Lattice constant a, by material and method

ScPd2Ga (Fm-3m)
- calculated, r2SCAN: 6.337 Å
- calculated, PBEsol: 6.297 Å
- lab: 6.331 Å (polycrystal, Guinier powder XRD)

Fe3TlTe3 (P63/m)
- calculated, PBE: 9.464 Å
- calculated, PBEsol: 9.186 Å
- lab: 9.35 Å (diffraction)

LaHg2 (P6/mmm)
- calculated, PBEsol: 4.996 Å
- calculated, PBE: 5.085 Å
- calculated, r2SCAN: 5.016 Å
- lab: 4.948 Å (AlB2 type, structure type tentative, X-ray diffraction)
- lab: 4.958 Å (AlB2 type)
- lab: 4.95 Å (C32)

Bi12TiO20 (I23)
- calculated, LDA: 10.01 Å
- calculated, BEEF-vdW: 10.41 Å
- calculated, rev-vdW-DF2: 10.22 Å
- calculated, HSE06+D3: 10.06 Å
- calculated, PBE0: 10.23 Å
- calculated, optB86b-vdW: 10.19 Å
- calculated, r2SCAN: 10.22 Å
- calculated, PBE: 10.35 Å
- lab: 10.176 Å (γ, bcc sillenite)
- lab: 10.177 Å (sillenite, single crystal)
- lab: 10.175 Å
- lab: 10.188 Å (X-ray diffraction)

Ba2ReNiO6 (Fm-3m)
- calculated, PBE+U: 8.131 Å
- calculated, PBEsol: 8.004 Å
- lab: 8.053 Å

YCuGe (P63mc)
- calculated, PBEsol: 4.201 Å
- lab: 4.222 Å (polycrystal, powder X-ray diffraction)

Na3H6VO7 (R3)
- calculated, PBE: 8.595 Å
- lab: 8.51 Å (298 K, X-ray diffraction)

LiH (Fm-3m)
- calculated, PBE0: 3.991 Å
- calculated, rev-vdW-DF2: 4.006 Å
- calculated, vdW-DF3-opt2: 3.991 Å
- calculated, PBE: 3.998 Å
- calculated, r2SCAN: 4.006 Å
- calculated, RPBE: 4.067 Å
- calculated, LDA: 3.908 Å
- calculated, PBEsol: 3.979 Å
- lab: 4.085 Å (rock salt, X-ray diffraction)
- lab: 4.08 Å (NaCl type, 298 K)
- lab: 4.027 Å (diffraction)
- lab: 4.09 Å (cF8)

Ruddlesden–Popper Sr3V2O7 (I4/mmm)
- calculated, PBE+U: 3.973 Å
- calculated, PBE: 3.866 Å
- calculated, PBEsol: 3.795 Å
- calculated, r2SCAN: 3.851 Å
- lab: 3.839 Å (single crystal, single-crystal diffraction)

γ-Ge3N4 (Fd-3m)
- calculated, PBE0: 8.189 Å
- calculated, PBEsol: 8.232 Å
- calculated, PBE: 8.314 Å
- calculated, HSE06: 8.191 Å
- calculated, vdW-DF2: 8.511 Å
- calculated, r2SCAN: 8.224 Å
- calculated, LDA: 8.184 Å
- calculated, SCAN: 8.228 Å
- lab: 8.213 Å (powder, X-ray diffraction)

chalcopyrite LiInSe2
- calculated, PBE: 6.04 Å
- calculated, r2SCAN: 5.992 Å
- calculated, PBEsol: 5.95 Å
- calculated, HSE06: 5.99 Å
- lab: 5.807 Å (powder)

LuB6 (Pm-3m)
- calculated, r2SCAN: 4.068 Å
- calculated, PBEsol: 4.057 Å
- lab: 4.11 Å (cubic, CsCl type)
- lab: 4.1 Å (CaB6 type)